Task: estimate the N12-SX result for Ba₂SrZr₃O₉ in P6₃/mmc (remark: doubtful: it includes the strain energy of another functional's geometry).
Answer: ΔH_mix relative to BaZrO₃ (P63/mmc) and SrZrO₃ (P63/mmc) 7.466 meV atom⁻¹

Q: What does DFT (PBEsol) give for KLaBaF₆ in P3 (remark: doubtful)?
A: The conduction-band effective mass is 2.35 m_0.

Q: What does r²SCAN+D3(BJ) give for PdPtSn2S8 in P-1 (+1.2% biaxial strain in the (100) plane) (remark: without LO-TO splitting)?
A: The maximum zone-center phonon frequency (no LO-TO splitting) is 340 cm-1.

Task: estimate the hybrid DFT (HSE06) result for PtZn3 in Pmm2.
Answer: minimum optical phonon frequency ω_min at the Γ point (imaginary modes negative) 85.00 cm-1

Task: estimate the AM05 result for Y₂RhAgAl₄ in Amm2.
Answer: volume 18.8 A^3/atom

Task: estimate the rVV10 result for PdTeI₂ in P2₁/m.
Answer: heat of formation -0.49 eV per atom

Q: What does DFT (PBEsol) give for CdPtH₆ in R-3?
A: The minimum optical phonon frequency ω_min at the Γ point (imaginary modes negative) is -30.79 cm-1.

Q: What does hybrid DFT (HSE06) give for ZnGeTe2 in R3m?
A: The theoretical VBM–CBM gap is 1.50 eV.

Q: What does RPA@r²SCAN give for MgNi₃B in Pm-3m?
A: The heat of formation is -0.20 eV per atom.

Q: What does HSE03 give for ScFe₂In in Fm-3m?
A: The net spin moment is 1.32 μ_B/atom.

When unstrained Cd5SeTe4 (alloy, F-43m) is measured, the band gap is 1.43 eV (photoluminescence).
Q: What does hybrid DFT (HSE06) give for Cd₅SeTe₄ in R3m (-1% biaxial strain parallel to (0001))?
A: The theoretical VBM–CBM gap is 1.22 eV.

Q: What does N12 give for Cd₂Hg₂SeS₂Te in Pm?
A: The volume is 28.5 A^3/atom.

Q: What does r²SCAN+SOC give for LaMo₂Si₂C in P4/mmm?
A: The heat of formation is -0.53 eV per atom.

Task: estimate the PET-MAD-S 1.6 (machine-learned potential) result for Sr₂Se₃S₃ in P1.
Answer: isotropic shear modulus μ (Hill approximation) 11.00 GPa, Hill-averaged Young's modulus 29.71 GPa, highest Γ-point phonon frequency of the simulation cell 372.2 cm-1, ΔH_mix relative to SrSe₃ (Pc) and SrS₃ (Pc) 4.539 meV atom⁻¹, Poisson's ratio (Voigt–Reuss–Hill average) 0.351 and longitudinal wave speed cL in a polycrystal 3.488 km s⁻¹

Task: estimate the DFT (r2SCAN) result for Y3Au2Ga in P4/mmm (-0.75% uniaxial strain along [100]) (remark: without LO-TO splitting).
Answer: maximum zone-center phonon frequency (no LO-TO splitting) 170 cm-1

Task: estimate the DFT (r2SCAN) result for SrNiGaGe₂ in I4mm (keeping the SrNiSnGe₂ lattice).
Answer: ρab (phonon-limited, 300 K) 28.54 micro-ohm cm, c-axis ρe-ph at 300 K 21.86 micro-ohm cm, e-ph coupling constant 0.375 and electron mean free path at 300 K 8.586 nm

Experimentally, Cd0.75Hg0.25Te (alloy, F-43m) has an optical gap of 1.03 eV (film, electrodeposited, annealed at 300 C, optical absorption).
Task: estimate the HSEsol result for HgCd3Te4 in I-42m.
Answer: theoretical VBM–CBM gap 0.96 eV

Q: What does SOGGA give for Rb3AgTe in P63/m (remark: doubtful)?
A: The density of states within about 0.2 eV of the Fermi energy is 0.431 states/eV per atom.

Q: What does DFT (r2SCAN) give for Sr3Si5 in P-62m?
A: The density of states within about 0.2 eV of the Fermi energy is 0.333 states/eV per atom.

Task: estimate the rVV10 result for W₂MoS₆ in Cm (-1.2% biaxial strain parallel to (001)).
Answer: strain energy 2.491 meV atom⁻¹ and direction-averaged in-plane stress σip (positive for tension) -1.853 GPa

Q: What does DFT (r2SCAN) give for BaCdTe2 in I-4m2?
A: The directionally averaged hole effective mass (harmonic mean) is 0.299 m_0, the isotropic shear modulus μ (Hill approximation) is 15.41 GPa, the Hill-averaged Young's modulus is 40.52 GPa, the second-order elastic constant C11 is 71.15 GPa and the second-order elastic constant C12 is 11.51 GPa.

Task: estimate the EAM (force field) result for Zr₂Fe₂Al in Immm (ε = +3% along [100], all other strain components zero) (remark: without LO-TO splitting).
Answer: maximum zone-center phonon frequency (no LO-TO splitting) 328 cm-1

Q: What does PET-OMat-S (machine-learned potential) give for Mg3ZnCd in Imm2 (at 1.5 GPa) (remark: without LO-TO splitting)?
A: The maximum zone-center phonon frequency (no LO-TO splitting) is 282 cm-1.

Task: estimate the HSE06+BSE result for BaSrLaTaO₆ in Cm (remark: doubtful).
Answer: electron–hole binding energy of the lowest direct excitonic state 0.680 eV and BSE refractive index at 589 nm 2.163

Q: What does hybrid DFT (HSE06) give for GeSiC₂ in R3m (at 15 GPa)?
A: The theoretical VBM–CBM gap is 0.97 eV.

Q: What does PET-OMat-S (machine-learned potential) give for Al₃Rh₂ in P-3m1?
A: The minimum optical phonon frequency ω_min at the Γ point (imaginary modes negative) is 160.6 cm-1.

Task: estimate the r²SCAN+rVV10 result for TiRhAl in P6₃/mmc.
Answer: volume 14.5 A^3/atom

Q: What does hybrid DFT (HSE06) give for Al₃NPAs in P3m1?
A: The theoretical VBM–CBM gap is 0.20 eV.

Q: What does PET-MAD-S 1.6 (machine-learned potential) give for ZrVSb in I4/mmm?
A: The volume is 19.5 A^3/atom.

Q: What does PET-OMat-S (machine-learned potential) give for VIrPb in F-43m?
A: The heat of formation is 0.13 eV per atom.

Task: estimate the MACE-MPA-0 (machine-learned potential) result for Ti₆Ru₂Zn₃Cd in I4mm.
Answer: volume 15.8 A^3/atom

Task: estimate the DFT (r2SCAN) result for GeTiO3 in R-3.
Answer: theoretical VBM–CBM gap 1.29 eV